Calculated properties

| formula | symmetry | case | functional | volume per atom [Å3/atom] | experimental value |
|---|---|---|---|---|---|
| MnCoNiSi | F-43m | - | rVV10 | 11.5 | - |
| tetragonal ordered BaZr0.5Ti0.5O3 | P4/mmm, #123 | - | rev-vdW-DF2 | 14.1 | - |
| Ag | Fm-3m | - | PW91 | 17.8 | volume = 17.05 Å³/atom (293 K, diffraction) |
| AgNiAl3 | P3m1 | - | EAM (force field) | 17.1 | - |
| hexagonal AlP | P-6m2, #187 | - | DFT-r2SCAN | 16.6 | - |
| PbZn4Se5 | I4/mmm | at 3 GPa | DFT-PBE | 20.8 | - |
| orthorhombic GeSi2O6 | C222, #21 | (001) in-plane biaxial strain of +2.25% | PBE+D3(BJ) | 14.9 | - |
| cubic YLi2 | Fd-3m, #227 | - | PET-OMat-S (machine-learned potential) | 23.8 | - |
| monoclinic Ti3NbO8 | P2/m, #10 | - | GFN1-xTB (tight binding) | 9.5 | - |
| orthorhombic ordered Ge0.5Sn0.5O2 | Cmmm, #65 | uniaxial [010] strain of +1.5% | rigid-ion Morse (force field) | 10.8 | - |
| SnCSi2O8 | C2 | +3% biaxial strain in the (010) plane | DFT-PBE | 13.3 | - |
| rocksalt SnSe | - | - | rev-vdW-DF2 | 27.4 | volume = 27.27 Å³/atom (diffraction) |
| trigonal Cd2MgGeO4 | P3m1, #156 | - | DFT-PBE | 15.2 | - |
| tetragonal ordered Hf0.25Ti0.75N | P4/mmm, #123 | - | MACE-MPA-0 (machine-learned potential) | 10.2 | - |
| orthorhombic ordered AlP0.6As0.4 | Imm2, #44 | - | DFT-PBEsol | 21.4 | - |
| monoclinic ordered Ge1.5Sn1.5N4 | Pm, #6 | - | DFT-PBE | 14.9 | - |
| orthorhombic PdPtSi | Amm2, #38 | - | DFT-PBEsol | 14.1 | - |
| monoclinic GeSi11 | Cm, #8 | (001) in-plane biaxial strain of -2.4% | DFT-r2SCAN | 19.6 | - |
| rhombohedral Sn2NaAs2 | R-3m, #166 | under 3 GPa | DFT-PBEsol | 23.8 | Sn2NaAs2 (R-3m) at ambient pressure: volume = 25.55 Å³/atom (diffraction) |
| orthorhombic ordered Ta0.5Nb0.5P | Imm2, #44 | - | DFT-PBEsol | 15.5 | - |
| rhombohedral Ca2O | R-3m, #166 | - | PBE+D3(BJ) | 21.0 | - |
| rhombohedral Bi | - | uniaxial [1-100] strain of +1.5% | DFT-PBEsol | 34.5 | unstrained Bi (R-3m): volume = 35.39 Å³/atom (diffraction) |
| trigonal HgCd2S2Se | P3m1, #156 | - | SevenNet-0+D3(BJ) (machine-learned potential) | 26.7 | - |
| beta-GaN | - | uniaxial [001] strain of +0.75% | MACE-MPA-0 (machine-learned potential) | 11.7 | unstrained GaN (P63mc): volume = 11.52 Å³/atom (diffraction) |